Calculations on a neutral Zr vacancy (V_{Zr}) (site 2 of 2) in C5 Ta2 Zr3 (C2/m) (vs. pure elements, 30 atoms/cell) with r2SCAN yield a formation energy of 6.40 eV.
With PBEsol, we obtain for a (001)-cut slab of niobium carbide (approximately 9 Å thick, with Cr on the outermost Nb sites) an average distance from each atom to its closest neighbor of 2.041 Å, an out-of-plane distance between the outermost atoms of 6.492 Å and a nearest-neighbour separation between a substitutional atom and the host film of 1.923 Å.
With r2SCAN, we obtain for a neutral Zr vacancy (V_{Zr}) in Cu1 Ta1 Zr1 (I4mm) (cell size N_atoms = 27) an average DOS within approximately ±0.4 eV of the Fermi level of 0.852 states/eV per atom.
Calculations on TiVO4 (Cmcm) with WC yield a total magnetic moment per atom of 0.15 μB/atom.
With PBEsol, we obtain for tantalum pentoxide (Cm) a computed E_g of 3.07 eV. In the lab, Ta2O5 (phase not stated) shows a band gap of 4.2 eV (300 K).
With PBE, we obtain for CsAu3S2 (P-3m1) a conduction-band effective mass of 0.42 m_0.
With PBEsol, we obtain for cobalt monoboride (Pnma) an atomic volume of 7.6 Å³ per atom. In experiments on it, the volume is 7.86 Å³/atom (diffraction).
Calculations on the (110) face of thortveitite-type scandium disilicate (thickness t = 5.1 Å) with PBEsol yield an average distance from each atom to its closest neighbor of 1.709 Å, a distance between the top and bottom atomic planes of the slab of 4.037 Å and a minimum nearest-neighbour distance of 1.631 Å.
Calculations on the (110) face of double perovskite Ba₂CaMoO₆ (thickness t = 12.0 Å) with vdW-DF (remark: doubtful: it includes the strain energy of another functional's geometry) yield a surface energy per unit area of 1.10 J m-2.
With PBEsol, we obtain for a neutral Sb-on-As antisite (Sb_{As}) (site 2 of 3) in ordered GaP₀.₁₂₅As₀.₇₅Sb₀.₁₂₅ (Pmm2) (cell size N_atoms = 32) a mean outward displacement of first-shell atoms from the defect site of 0.127 Å and a maximum host-atom displacement of 0.128 Å.
With LAK, we obtain for the (112̄0) face of ordered Sc₀.₂₅In₀.₂₅Al₀.₅N (R3̄m) (thickness t = 7.7 Å) (remark: doubtful: it includes the strain energy of another functional's geometry) a surface energy per unit area of 2.39 J m-2.
Calculations on a freestanding sheet of ordered InTe₀.₂₅Se₀.₅S₀.₂₅ with r2SCAN yield an average distance from each atom to its closest neighbor of 2.634 Å, an out-of-plane distance between the outermost atoms of 5.567 Å, an a of 4.078 Å, a unit-cell parameter b of 7.024 Å, an average distance from Se to its 3 nearest neighbors of 2.659 Å and an average distance from Te to its 3 nearest neighbors of 2.823 Å.